DFT results

At the DFT (r2SCAN) level, cubic TaMo [Pm-3m, No. 221] shows a volume of 16.6 Å³/atom. According to DFT-LDA, cubic InB3N4 [P-43m, No. 215] has a volume of 7.8 Å³/atom. At the PET-OMAD-S (machine-learned potential) level, GaAl2NAs2 [I-4m2] shows a volume of 17.7 Å³/atom. At the SevenNet-l3i5 (machine-learned potential) level, cubic strontium [Fm-3m, No. 225] shows a volume of 54.8 Å³/atom. Experimentally, it has a volume of 56.32 Å³/atom (diffraction). At the rVV10 level, Cu2Al3 [P-3m1] (-2% biaxial strain in the (0001) plane) shows a volume of 14.7 Å³/atom. According to RPBE, BaIn4 [I4/mmm] has a volume of 32.9 Å³/atom. According to WC, zinc selenide (under biaxial strain of +2% in the (110) plane) has a volume of 22.9 Å³/atom. Experiment gives unstrained ZnSe (F-43m) a volume of 22.76 Å³/atom (diffraction). According to SevenNet-l3i5 (machine-learned potential), tetragonal NbTaMo [I4mm, No. 107] has a volume of 17.5 Å³/atom. According to PW91, molybdenum (under biaxial strain of +1.6% in the (001) plane) has a volume of 16.2 Å³/atom. As measured, unstrained Mo (Im-3m) has a volume of 15.58 Å³/atom (diffraction). At the PET-MAD-S 1.6 (machine-learned potential) level, zinc-blende aluminum phosphide (under biaxial strain of -4.5% in the (001) plane) shows a volume of 19.5 Å³/atom. At the PET-OMAD-S (machine-learned potential) level, MgZnO2 [P3m1] (+3% uniaxial strain along [0001]) shows a volume of 12.0 Å³/atom. At the MACE-MPA-0 (machine-learned potential) level, germanium shows a volume of 23.4 Å³/atom. In experiments on it, the volume is 22.64 Å³/atom (298 K, diffraction). At the AM05 level, RuIrSi2 [P4/mmm] shows a volume of 12.7 Å³/atom. According to DFT (PBEsol), orthorhombic magnesium selenide [Cmc21, No. 36] has a volume of 26.1 Å³/atom. According to DFT-LDA, cubic mercury telluride [F-43m, No. 216] (under 6 GPa pressure) has a volume of 30.1 Å³/atom. Experiment gives HgTe (F-43m) at ambient pressure a volume of 33.50 Å³/atom (diffraction). At the GFN1-xTB (tight binding) level, gallium phosphide (under biaxial strain of -1% in the (111) plane) shows a volume of 22.2 Å³/atom. Experiment gives unstrained GaP (F-43m) a volume of 20.24 Å³/atom (diffraction). At the DFT (PBEsol) level, AlBP2 [P3m1] (+1% biaxial strain in the (11-20) plane) shows a volume of 16.0 Å³/atom. At the DFT (PBEsol) level, β′-CuZn (under 8 GPa pressure) shows a volume of 11.7 Å³/atom. Experiment gives CuZn (Pm-3m) at ambient pressure a volume of 12.77 Å³/atom (diffraction). According to DFT (PBE), zinc-blende cadmium sulfide [F-43m, No. 216] (under 4 GPa pressure) has a volume of 24.5 Å³/atom. In the lab, CdS (F-43m) at ambient pressure shows a volume of 24.81 Å³/atom (diffraction). According to DFT (PBEsol), tetragonal ordered Al0.25Ga0.75P [I-42m, No. 121] has a volume of 20.2 Å³/atom. At the GFN1-xTB (tight binding) level, monoclinic B2NP [Cm, No. 8] (uniaxial [010] strain of -0.75%) shows a volume of 9.8 Å³/atom. According to DFT-LDA, trigonal AlB2N2P [P3m1, No. 156] has a volume of 9.3 Å³/atom. At the PET-OMAD-S (machine-learned potential) level, rhombohedral BaTiO3 [R3m] (at 5 GPa) shows a volume of 12.3 Å³/atom. Experiment gives BaTiO3 (R3m) at ambient pressure a volume of 12.83 Å³/atom (diffraction). According to MS2, trigonal MgZnSSe [P3m1, No. 156] has a volume of 22.8 Å³/atom. According to DFT (PBE), trigonal AgCuGe2 [P-3m1, No. 164] has a volume of 18.3 Å³/atom. According to DFT (PBEsol), LaCuSi [P63/mmc] has a volume of 20.7 Å³/atom. Experimentally, it has a volume of 21.41 Å³/atom (diffraction). According to DFT (r2SCAN), NaSbF6 [Fm-3m] (at 6 GPa) has a volume of 15.5 Å³/atom. Measurements on NaSbF6 (Fm-3m) at ambient pressure find a volume of 17.13 Å³/atom (diffraction). At the PET-OMat-S (machine-learned potential) level, K2NiF4-type barium orthostannate shows a volume of 17.1 Å³/atom. As measured, it has a volume of 16.17 Å³/atom (diffraction). At the DFT (PBE) level, rock-salt yttrium monosulfide [Fm-3m, No. 225] shows a volume of 21.0 Å³/atom. When YS (Fm-3m) is measured, the volume is 20.65 Å³/atom (diffraction). At the PET-MAD-S 1.6 (machine-learned potential) level, rhombohedral MoSiC2 [R3m, No. 160] shows a volume of 11.5 Å³/atom. At the DFT (PBE) level, gamma-TiAl [P4/mmm] shows a volume of 16.2 Å³/atom. At the MACE-MPA-0 (machine-learned potential) level, tetragonal rubidium superoxide [I4/mmm, No. 139] shows a volume of 21.0 Å³/atom. As measured, it has a volume of 21.23 Å³/atom (diffraction).